{"compound": "Cs2GaF5", "space_group": "P4/mmm", "method": "PET-MAD-S 1.6 (machine-learned potential)", "remark": "without LO-TO splitting", "ω_max(Γ) [cm-1]": 505}
{"compound": "Cd4PbS3Te2", "space_group": "R3m", "method": "rev-vdW-DF2", "remark": "doubtful: it includes the strain energy of another functional's geometry", "formation enthalpy [eV per atom]": -0.46}
{"compound": "barium magnesium rhodium nitride BaMgRh2N2", "space_group": "P4/mmm", "system": "on the lattice of CaMgRh2N2", "method": "SG4", "lowest q = 0 optical phonon frequency ν_opt (minus sign if imaginary) [cm-1]": -70.92}
{"compound": "NiWO4", "space_group": "P2/c", "system": "+0.75% biaxial strain in the (010) plane", "experiment": "unstrained NiWO4 (P2/c): highest zone-centre phonon = 887 cm⁻¹ (powder, Raman scattering)", "method": "MACE-MPA-0 (machine-learned potential)", "remark": "not the ground state; without LO-TO splitting", "ω_max(Γ) [cm-1]": 828}
{"compound": "Rb2AgRhH6", "space_group": "P-3m1", "method": "PET-MAD-S 1.6 (machine-learned potential)", "formation enthalpy [eV per atom]": -0.30}
{"compound": "hafnium thorium chloride HfThCl8", "space_group": "I-4m2", "method": "r2SCAN+SOC", "electron effective mass [m₀]": 1.98}
{"compound": "InB4NP4", "space_group": "R3m", "method": "GFN1-xTB (tight binding)", "elastic stiffness constant C44 [GPa]": 63.68, "Poisson's ratio (Hill)": 0.245, "polycrystalline longitudinal elastic wave velocity vl [km/s]": 8.101, "transverse elastic wave velocity in the polycrystal [km/s]": 4.708, "Debye characteristic temperature from elastic data [K]": 663.9}
{"compound": "NiAs-type BaO", "space_group": "P63/mmc", "system": "+1.2% uniaxial strain along [1-100]", "method": "B3LYP", "volume per atom [Å³/atom]": 21.4}
{"compound": "sodium silver indium sulfide NaAgIn2S4", "space_group": "I-4", "system": "on the lattice of NaAgGa2S4", "method": "MACE-MPA-0+D3(BJ) (machine-learned potential)", "lowest q = 0 optical phonon frequency ν_opt (minus sign if imaginary) [cm-1]": -33.02}
{"compound": "Hf2RuN3", "space_group": "Immm", "method": "RPA@r2SCAN", "formation enthalpy [eV per atom]": -1.09}
{"compound": "titanium ruthenium antimonide Ti2Ru3Sb2", "space_group": "R3m", "method": "PET-MAD-S 1.6 (machine-learned potential)", "bulk modulus [GPa]": 171}
{"compound": "tin gold antimonide SnAu2Sb", "space_group": "Pm", "method": "rMS-RPBEl", "formation enthalpy [eV per atom]": -0.15}
{"compound": "Cd3Zn4Te7", "space_group": "R3m", "method": "SevenNet-l3i5 (machine-learned potential)", "lowest q = 0 optical phonon frequency ν_opt (minus sign if imaginary) [cm-1]": 18.00}
{"compound": "intermetallic Ti6ReMoNi4", "space_group": "I4/mmm", "method": "HSE06 hybrid DFT", "remark": "doubtful: the cell and its end members may not have kept one structure", "ΔH_mix relative to Ti3MoNi2 (P4/mmm) and Ti3ReNi2 (P4/mmm) [meV atom⁻¹]": -8.137}
{"compound": "HfS3", "space_group": "P21/m", "system": "+1% uniaxial strain along [100]", "experiment": "unstrained HfS3 (P21/m): highest zone-centre phonon = 524 cm⁻¹ (298 K, Ag mode, Raman)", "method": "HSE06+D3", "remark": "without LO-TO splitting", "ω_max(Γ) [cm-1]": 554}
{"compound": "AsSCl", "space_group": "P6_3mc", "method": "PBEsol+D3(BJ)", "electron effective mass [m₀]": 0.48}
{"compound": "intermetallic SrLiZn2Ga", "space_group": "Imm2", "method": "PET-MAD-S 1.6 (machine-learned potential)", "remark": "without LO-TO splitting", "ω_max(Γ) [cm-1]": 358}
{"compound": "LuPtGe3", "space_group": "I4mm", "system": "on the lattice of LaPtGe3", "method": "r2SCAN-L", "N(E) within ~0.2 eV of EF [states/eV per atom]": 0.297}
{"compound": "CaCl2", "space_group": "R-3m", "experiment": "CaCl2 (Pnnm): volume = 28.09 Å³/atom (diffraction)", "method": "HSE06+D3(BJ)", "volume per atom [Å³/atom]": 26.7}
{"compound": "RbCaH2F", "space_group": "P4/mmm", "method": "GGA-PBEsol", "Debye characteristic temperature from elastic data [K]": 364.1}
{"compound": "Zn8S5Te3", "space_group": "P3m1", "method": "r2SCAN meta-GGA", "remark": "without LO-TO splitting", "ω_max(Γ) [cm-1]": 332}
{"compound": "CdZn4S3Te2", "space_group": "R3m", "system": "+1.5% biaxial strain in the (11-20) plane", "method": "HISS", "theoretical bandgap energy [eV]": 1.48}
{"compound": "scandium gallium aluminum nitride ScGa2AlN4", "space_group": "R-3m", "method": "DFT-LDA", "electron effective mass [m₀]": 0.51}
{"compound": "intermetallic Sr2ZnGa3Al4", "space_group": "P-4m2", "method": "AM05", "N(E) within ~0.2 eV of EF [states/eV per atom]": 0.198}
{"compound": "calcium gold arsenide CaAuAs", "space_group": "P6_3mc", "method": "rSCAN", "volume per atom [Å³/atom]": 22.5}
{"compound": "potassium cobalt selenide KCoSe2", "space_group": "R3m", "method": "PET-OMat-S (machine-learned potential)", "remark": "without LO-TO splitting", "ω_max(Γ) [cm-1]": 254}
{"compound": "titanium molybdenum nitride TiMoN2", "space_group": "P-6", "method": "GGA-PBEsol", "N(E) within ~0.4 eV of EF [states/eV per atom]": 0.192, "G_Hill [GPa]": 167.6, "Hill-averaged Young's modulus [GPa]": 423.8, "elastic stiffness constant C11 [GPa]": 504.8, "elastic stiffness constant C12 [GPa]": 222.8, "elastic stiffness constant C13 [GPa]": 146.8}
{"compound": "tungsten vanadium telluride WVTe4", "space_group": "R3m", "system": "on the lattice of WMoTe4", "method": "r2SCAN meta-GGA", "magnetic moment [μB per atom]": 0.17}
{"compound": "sodium cesium niobium oxide Na2CsNbO4", "space_group": "I-42m", "system": "-2% biaxial strain in the (001) plane", "method": "GGA-PBEsol", "lowest q = 0 optical phonon frequency ν_opt (minus sign if imaginary) [cm-1]": 91.27, "average high-frequency dielectric constant": 3.033, "long-wavelength refractive index n∞ averaged over polarisation directions": 1.742, "birefringence (ne − no)": 0.007}
{"compound": "zinc-blende mercury sulfide", "system": "+3% biaxial strain in the (001) plane", "experiment": "HgS (F-43m): highest zone-centre phonon = 177 cm⁻¹ (film, optical spectra)", "method": "Stillinger-Weber (force field)", "remark": "without LO-TO splitting", "ω_max(Γ) [cm-1]": 343}
{"compound": "Zn6SSeTe4", "space_group": "P3m1", "method": "HSE06 hybrid DFT", "theoretical bandgap energy [eV]": 1.49}
{"compound": "Cd4SSe2Te", "space_group": "P-4m2", "method": "HSE06 hybrid DFT", "volume per atom [Å³/atom]": 29.5}